Task: estimate the HSE06+D3 result for hexagonal mercuric oxide (+1% uniaxial strain along [11-20]).
Answer: unit-cell parameter a 3.676 Å, unit cell dimension c 8.839 Å, density ρ 10.37 g/cm3, mean nearest-neighbour distance 2.030 Å, minimum distance from O to its nearest neighbors 2.030 Å and maximum distance from O to its first-shell neighbors 2.031 Å
In experiments on unstrained HgO (P3121), a = 3.577, c = 8.681 Å (diffraction). In experiments on unstrained HgO (trigonal, P3121), the density is 11.14 g/cm³.

Q: What does r2SCAN give for Cd3Hg2Se4Te (Imm2, No. 44)?
A: The unit-cell parameter a is 4.426 Å, the unit cell dimension b is 4.428 Å, the unit cell dimension c is 31.00 Å, the density ρ is 6.460 g/cm3, the mean nearest-neighbour distance is 2.688 Å and the minimum distance from Cd to its nearest neighbors is 2.663 Å.

Task: estimate the r2SCAN result for Mn5C2 (C2/c).
Answer: unit-cell parameter a 11.45 Å, unit cell dimension b 4.437 Å, unit cell dimension c 4.881 Å, density ρ 8.069 g/cm3, mean nearest-neighbour distance 1.954 Å and β (conventional cell) 97.30 degrees
Experiment gives it a = 11.672, b = 4.586, c = 5.097 Å (298 K, neutron powder diffraction, on the paper's own axes) and a density of 7.36 g/cm³ (X-ray).

Q: What does PBEsol give for CrFe4Pt18V (I4/mmm, No. 139) (-1.6% biaxial strain in the (001) plane) (remark: not the ground state)?
A: The unit-cell parameter a is 5.373 Å, the unit cell dimension c is 23.59 Å, the density ρ is 18.72 g/cm3, the mean nearest-neighbour distance is 2.685 Å, the minimum distance from Pt to its nearest neighbors is 2.682 Å and the maximum distance from Pt to its first-shell neighbors is 2.755 Å.

Task: estimate the r2SCAN result for Al3Ni3Ru2Si2 (Amm2, No. 38) (+1% biaxial strain in the (001) plane).
Answer: unit-cell parameter a 2.952 Å, unit cell dimension b 4.081 Å, unit cell dimension c 20.13 Å, density ρ 7.058 g/cm3, mean nearest-neighbour distance 2.446 Å and minimum distance from Al to its nearest neighbors 2.490 Å

Q: What does r2SCAN+rVV10 give for MoSe3Te3W2 (P3m1, No. 156)?
A: The unit-cell parameter a is 3.426 Å, the unit cell dimension c is 20.63 Å, the density ρ is 8.578 g/cm3 and the mean nearest-neighbour distance is 2.631 Å.

Task: estimate the r2SCAN result for AlNi4Ti2Zn (P-3m1, No. 164) (-1.2% uniaxial strain along [1-100]).
Answer: unit-cell parameter a 3.960 Å, unit cell dimension c 7.564 Å, density ρ 6.782 g/cm3, mean nearest-neighbour distance 2.420 Å, minimum distance from Zn to its nearest neighbors 2.381 Å and maximum distance from Zn to its first-shell neighbors 2.396 Å

Task: estimate the r2SCAN+rVV10 result for V2SSe3 (Pmn21) (+3% biaxial strain in the (001) plane).
Answer: unit-cell parameter a 3.437 Å, unit cell dimension b 6.091 Å, unit cell dimension c 11.82 Å, density ρ 4.976 g/cm3, mean nearest-neighbour distance 2.420 Å and minimum distance from Se to its nearest neighbors 2.455 Å

Task: estimate the PBEsol result for CuAg3V4O12 (Immm) (-1.5% biaxial strain in the (001) plane).
Answer: unit-cell parameter a 7.228 Å, unit cell dimension b 7.229 Å, unit cell dimension c 7.504 Å, density ρ 6.631 g/cm3, mean nearest-neighbour distance 1.952 Å and minimum distance from Cu to its nearest neighbors 1.975 Å

Q: What does r2SCAN give for Ni2AgS4 (P2/m) (at 6 GPa)?
A: The unit-cell parameter a is 5.807 Å, the unit cell dimension b is 6.900 Å, the unit cell dimension c is 6.126 Å, the density ρ is 5.248 g/cm3, the mean nearest-neighbour distance is 2.239 Å and the minimum distance from S to its nearest neighbors is 2.166 Å.

Q: What does r2SCAN give for copper(I) dicyanamide (Pnma, No. 62)?
A: The unit-cell parameter a is 15.32 Å, the unit cell dimension b is 3.483 Å, the unit cell dimension c is 6.106 Å, the density ρ is 2.642 g/cm3, the mean nearest-neighbour distance is 1.296 Å and the minimum distance from Cu to its nearest neighbors is 1.805 Å.

Task: estimate the HSE06 result for F4Tl2Zn (I4/mmm, No. 139).
Answer: unit-cell parameter a 4.153 Å, unit cell dimension c 14.21 Å, density ρ 7.455 g/cm3 and mean nearest-neighbour distance 2.293 Å
In the lab, it shows a = 4.105, c = 14.1 Å (K2NiF4 type).

Task: estimate the HSE06+D3 result for C4H6N4O3Se2 (P-1, No. 2) (at 2 GPa).
Answer: unit-cell parameter a 5.277 Å, unit cell dimension b 8.678 Å, unit cell dimension c 9.172 Å, density ρ 2.680 g/cm3, mean nearest-neighbour distance 1.257 Å and minimum distance from O to its nearest neighbors 1.236 Å

Q: What does r2SCAN give for C2TiZr2 (Immm, No. 71) (+1% biaxial strain in the (001) plane)?
A: The unit-cell parameter a is 3.257 Å, the unit cell dimension b is 4.755 Å, the unit cell dimension c is 9.473 Å, the density ρ is 5.758 g/cm3, the mean nearest-neighbour distance is 2.234 Å and the minimum distance from Ti to its nearest neighbors is 2.225 Å.

Task: estimate the PBEsol result for C5Ca4FeNi2 (C2/m, No. 12) (remark: not the ground state).
Answer: unit-cell parameter a 10.98 Å, unit cell dimension b 3.734 Å, unit cell dimension c 9.705 Å, density ρ 3.561 g/cm3, mean nearest-neighbour distance 1.881 Å and β (conventional cell) 112.7 degrees

Task: estimate the r2SCAN result for palladium diselenide (Pa-3, No. 205) (at 2 GPa).
Answer: unit-cell parameter a 6.194 Å, density ρ 7.388 g/cm3, mean nearest-neighbour distance 2.456 Å, minimum distance from Se to its nearest neighbors 2.384 Å, maximum distance from Se to its first-shell neighbors 2.598 Å and ΔV/V0 -2.040 %
Experiment gives PdSe2 (distorted pyrite-type orthorhombic, Pbca) at ambient pressure a density of 6.77 g/cm³.